PtRh2 [No. 164] / r2SCAN / calculated density 15.56 g/cm3 / average nearest-neighbor distance ⟨dNN⟩ 2.672 angstrom / lattice parameter along the a axis 2.721 angstrom / unit cell dimension c 6.672 angstrom / average distance from the Rh site to its 12 nearest neighbors 2.713 angstrom
Ba3O9PbZr2 [No. 164], under biaxial strain of -1.5% in the (0001) plane / PBEsol (remark: without LO-TO splitting) / highest Γ-point phonon frequency 794 1/cm
zinc-blende ZnS, strained +2.25% in shear between [110] and [001] / BLYP+D3(BJ) / lowest Γ-point phonon frequency excluding acoustic modes (imaginary reported as negative) 278.0 1/cm / average ε∞ 5.883 / orientationally averaged refractive index in the long-wavelength limit 2.425 [measured: unstrained ZnS (zinc blende, F-43m): electronic permittivity 5.1; unstrained ZnS (β, cubic, F-43m): refractive index 2.368 (single crystal, at 589 nm)]
thallium(I) orthovanadate [No. 44], -0.75% uniaxial strain parallel to [100] / HSE06 / computed Eg^dir 3.595 eV
GeSi [No. 187], strained +1.2% in shear between [0001] and [11-20] / PBEsol / strain energy Es 0.451 meV/atom / shear stress σs 0.557 GPa
MgPb3SnTe5 [No. 160] / PBEsol0 / computed Eg^dir 1.357 eV
At6GaIn [No. 5] / LDA / directionally averaged hole effective mass (harmonic mean) 0.859 m_e / enthalpy of mixing ΔH_mix from the C2/m end members InAt3 and GaAt3 3.915 meV/atom
Cl4Cs3Fr3H2 [No. 12] / r2SCAN+SOC / computed Eg^dir 3.306 eV
NiPPd [No. 189] / SevenNet-0 (machine-learned potential) / mean atomic volume 12.7 Å³/atom
VIrO4 [Cmmm] / TPSS / electronic density of states near the Fermi level (within about 0.2 eV) 0.601 states/eV per atom / spin polarization near the Fermi level 49.25 % / maximum local spin moment 0.841 μ_B
CsKMg2As2 [P4mm] / r2SCAN+SOC / mean atomic volume 29.5 Å³/atom
AgCuHgSiTe4 [No. 82] / PBEsol / heat of formation -0.07 eV atom⁻¹
strontium peroxide [No. 63], -2% uniaxial strain parallel to [100] / HSE06 / computed band gap Eg 4.45 eV
HfSe2Te2Ti [No. 156], in the unit cell of HfZrSe2Te2 / vdW-DF3-opt2 / electronic density of states near the Fermi level (within about 0.2 eV) 0.338 states/eV per atom
HfRh4Zr [No. 216] / PBEsol / heat of formation -0.61 eV atom⁻¹
ZnWO4 [P2/c] / r2SCAN / lowest Γ-point phonon frequency excluding acoustic modes (imaginary reported as negative) 87.16 1/cm
C4Ta5Ti3 [No. 8] / GAM / computed band gap Eg 0.00 eV
AlPRu2 [No. 123] / PBEsol (remark: without LO-TO splitting) / highest Γ-point phonon frequency 451 1/cm
Co2GeLaSi [No. 107] / r2SCAN / lattice parameter along the a axis 3.980 angstrom / unit cell dimension c 10.42 angstrom / calculated density 7.192 g/cm3 / average nearest-neighbor distance ⟨dNN⟩ 2.456 angstrom
Ca3AgGa2 [P4/mmm] / LDA / electronic density of states near the Fermi level (within about 0.2 eV) 0.470 states/eV per atom
Pt2SSe5Ta [No. 156], at p = 2 GPa / r2SCAN+D3(BJ) / ΔV/V0 -5.116 %
Br3Cl3Cs2Ga2 [No. 1] / HSE06 / computed band gap Eg 4.54 eV
CuN2P [No. 122] / r2SCAN50 / computed Eg^dir 7.052 eV
AgCa2Sn [No. 225] / OFR2 / mean atomic volume 25.8 Å³/atom
yavapaiite-type BaGeO8P2 [No. 12] / MACE-MPA-0 (machine-learned potential) / mean atomic volume 13.8 Å³/atom [measured: volume 12.95 Å³/atom (293 K, diffraction)]
Ni4S3Te [No. 6] / rVV10 / heat of formation -0.35 eV atom⁻¹
F3O3Rb3W [No. 146], strained +3% in shear between [1-100] and [11-20] / HISS / computed Eg^dir 6.937 eV
CsInS2 [No. 119] / PET-OMAD-S (machine-learned potential) (remark: without LO-TO splitting) / highest Γ-point phonon frequency 285 1/cm
As2In5Sb3 [No. 160], under biaxial strain of +1.5% in the (11-20) plane / PBEsol / mean atomic volume 32.6 Å³/atom
SnS2 [Pna21] / DSH / computed band gap Eg 3.53 eV [measured: SnS2 (2H, P-3m1): band gap 2.2 eV (indirect)]
AsBa2F2SbZn2 [No. 99], -1.5% uniaxial deformation along [100], cell otherwise fixed / LDA / strain energy Es 1.523 meV/atom / uniaxial stress (+ tensile, − compressive) -1.707 GPa
PtS6SeTe [No. 8] / PET-OMat-S+D3(BJ) (machine-learned potential) (remark: doubtful: the cell and its end members may not have kept one structure) / enthalpy of mixing ΔH_mix from the C2/m end members Te2PtS6 and Se2PtS6 6.125 meV/atom